First-principles data

At the DFT (PBEsol) level, TlIn2P3 (space group P3m1) (+1.5% uniaxial strain along [1-100]) shows a volume of 26.1 Å³/atom. According to DFT (PBEsol), Fe7PtPd6 (space group P4/mmm) (+0.75% biaxial strain in the (001) plane) has a volume of 13.3 Å³/atom. At the DFT (PBE) level, Nd2Co3Sb4 (space group Ibam) shows a volume of 21.6 Å³/atom. At the DFT (PBEsol) level, Ru2Ni (space group P-62m) shows a volume of 12.4 Å³/atom. At the PET-MAD-S 1.6 (machine-learned potential) level, InBP2 (space group R3m) shows a volume of 18.1 Å³/atom. According to DFT (PBEsol), Li2TaNbO6 (space group I4mm) has a volume of 12.3 Å³/atom. According to MACE-MPA-0 (machine-learned potential), Hf2VN3 (space group P-3m1) (-2.4% biaxial strain in the (11-20) plane) has a volume of 10.4 Å³/atom. At the DFT (PBEsol) level, Sr2HfMnO6 (space group P4/mmm) (remark: not the ground state) shows a volume of 12.4 Å³/atom. At the DFT (LDA) level, CaZnO2 (space group P3m1) (-4.5% biaxial strain in the (11-20) plane) shows a volume of 13.6 Å³/atom. According to PET-MAD-S 1.6 (machine-learned potential), ScAlGa2N4 (space group R3m) has a volume of 9.6 Å³/atom. At the DFT (LDA) level, B2SbAs (space group P-4m2) shows a volume of 15.6 Å³/atom. At the DFT (PBEsol) level, Mg3HgSTe3 (space group P3m1) shows a volume of 30.8 Å³/atom. At the PET-OMAD-S (machine-learned potential) level, zircon-type scandium phosphate (space group I4_1/amd) shows a volume of 10.5 Å³/atom. In experiments on it, the volume is 10.43 Å³/atom (diffraction). According to PET-MAD-S 1.6+D3(BJ) (machine-learned potential), silicon diselenide (SiSe2) (space group Ibam) has a volume of 28.1 Å³/atom. Measurements on SiSe2 (Ibam) find a volume of 28.28 Å³/atom (diffraction). According to MACE-MPA-0 (machine-learned potential), CuPt-ordered InGaAs2 (space group R3m) has a volume of 26.8 Å³/atom. According to DFT (PBEsol), In3Al3N5P (space group P3m1) (+0.8% biaxial strain in the (0001) plane) has a volume of 14.1 Å³/atom. At the SevenNet-l3i5 (machine-learned potential) level, CaSrSn2Se6 (space group Imm2) shows a volume of 28.3 Å³/atom. At the DFT (PBEsol) level, NaAg2 (space group Fd-3m) (at 2.5 GPa) (remark: doubtful) shows a volume of 19.4 Å³/atom. Measurements on NaAg2 (Fd-3m) at ambient pressure find a volume of 20.72 Å³/atom (diffraction). According to MACE-MPA-0 (machine-learned potential), lithium orthotantalate (Li3TaO4) (space group Pmn2_1) has a volume of 11.8 Å³/atom. When Li3TaO4 (C2/c) is measured, the volume is 9.39 Å³/atom (diffraction). At the DFT (PBEsol) level, PZT 50/50 (Pb2ZrTiO6) (space group P4mm) shows a volume of 13.4 Å³/atom. According to PET-MAD-S 1.6 (machine-learned potential), TaNbO5 (space group Cm) (-1.5% biaxial strain in the (001) plane) has a volume of 17.2 Å³/atom. At the DFT (PBEsol) level, hafnium nitride (HfN) (space group P6_3mc) shows a volume of 14.4 Å³/atom. In the lab, HfN (Fm-3m) shows a volume of 11.53 Å³/atom (diffraction). According to DFT (PBEsol), hawleyite (cadmium sulfide) has a volume of 24.7 Å³/atom. In the lab, it shows a volume of 24.81 Å³/atom (diffraction). According to DFT (r2SCAN), B20 iron monosilicide has a volume of 10.7 Å³/atom.